crystal  space group  system  functional  remark  volume [Å^3/atom]  experimental value
Nb3AsP2  Cm  Cm order with 42% unlike pairs  PET-OMAD-S (machine-learned potential)  -  16.1  -
TiWVC2  R3m  +3.6% biaxial strain in the (0001) plane  PET-MAD-S 1.6 (machine-learned potential)  -  11.6  -
Ti3Mo3C4Si2  P3m1  -  PET-OMAD-S (machine-learned potential)  -  11.7  -
hexagonal MoN  P6$_3$mc  -  TPSS  -  11.8  -
monoclinic HfNbAs$_4$  Cm  -  PET-OMat-S (machine-learned potential)  -  19.4  -
SnSi3  R3m  +1.5% uniaxial strain along [11-20]  GFN1-xTB (tight binding)  -  24.3  -
ZrSnAs2I2  P2/m  +1% isotropic strain within the (100) plane  PBE+D3(BJ)  -  29.8  -
rhombohedral ScIn$_2$AlO$_6$  R3  +2% uniaxial strain along [1-100]  SevenNet-l3i5+D3(BJ) (machine-learned potential)  -  11.5  -
monoclinic CaCH$_2$O$_3$Cl  C2/m  +1% biaxial strain in the (001) plane  PET-MAD-S 1.6 (machine-learned potential)  -  12.0  unstrained CaCH2O3Cl (C2/m): volume 11.88 Å³/atom (diffraction)
orthorhombic ordered In$_{0.8}$Al$_{0.2}$P$_{0.4}$Sb$_{0.6}$  Imm2  -1% biaxial strain in the (001) plane  DFT-PBEsol  -  29.3  -
orthorhombic Ir$_2$NiCuAl$_4$  Cmmm  -  DFT (LDA)  -  12.5  -
α-Si$_3$N$_4$  -  -2.25% biaxial strain in the (0001) plane  GFN1-xTB (tight binding)  -  11.1  unstrained Si3N4 (P31c): volume 10.49 Å³/atom (diffraction)
Cs2Li3CoO4  Ibam  -  PBE+U  -  15.3  -
Co5Ni3Ge4  Pmm2  -  SevenNet-l3i5 (machine-learned potential)  doubtful: it relaxed to a cell whose proportions differ from the given one's by over 8%  11.8  -
GeSi3O8  C2/m  -  MACE-MPA-0 (machine-learned potential)  -  8.5  -
ZrSnTe4  P3m1  +1.6% biaxial strain in the (0001) plane  PBE+D3(BJ)  -  30.9  -
rutile-type WO$_2$  -  -  DFT (LDA)  -  10.8  WO2 (P21/c): volume 11.09 Å³/atom (diffraction)
Pb3HfTi2O9  P-3m1  -1% biaxial strain in the (10-10) plane  DFT-PBE  -  13.1  -
orthorhombic ordered Si$_{0.5}$Sn$_{0.5}$  Pmma  -2.4% biaxial strain in the (100) plane  PET-MAD-S 1.6 (machine-learned potential)  -  26.2  -
Heusler FeCo$_2$In  Fm$\bar{3}$m  at 9 GPa  DFT-PBE  -  12.7  FeCo2In (Fm-3m) at ambient pressure: volume 11.67 Å³/atom (diffraction)
monoclinic HfSeTe  P2/m  -1.2% uniaxial strain along [100]  MACE-MPA-0+D3(BJ) (machine-learned potential)  -  26.7  -
ZrNbC2  P4/mmm  -  DFT-PBEsol  -  11.8  -
trigonal ordered ZrS$_{1.5}$Se$_{0.5}$  P$\bar{3}$m1  -  MACE-MPA-0+D3(BJ) (machine-learned potential)  -  22.8  -
rhombohedral Pd$_2$Pt$_3$  R$\bar{3}$m  -  EAM (force field)  -  14.8  -
hexagonal TaMoS$_2$Se$_2$  P$\bar{6}$m2  -  PBE+D3(BJ)  -  19.2  -
trigonal NaTi$_2$O$_3$  P$\bar{3}$m1  -1.2% uniaxial strain along [11-20]  DFT-PBE  -  10.5  -
tetragonal ZrGeO$_4$  P$\bar{4}$m2  -  DFT-PBE  -  11.0  ZrGeO4 (I41/a): volume 10.41 Å³/atom (diffraction)
tetragonal Ca$_2$ZrSnO$_6$  I4/m  -  rigid-ion Morse (force field)  -  12.9  -
trigonal ordered Ga$_{0.5}$Al$_{0.5}$As  P3m1  -  PBEsol+D3(BJ)  -  22.4  -
Sn2GeSiO8  Pm  +0.5% biaxial strain in the (001) plane  rigid-ion Morse (force field)  -  10.4  -
Li2HfN2  P-3m1  -  DFT-PBEsol  -  9.7  -
tetragonal ordered Sr$_{0.5}$Ca$_{0.5}$RuO$_3$  I$\bar{4}$2m  +1% biaxial strain in the (001) plane  DFT-PBEsol  -  11.6  -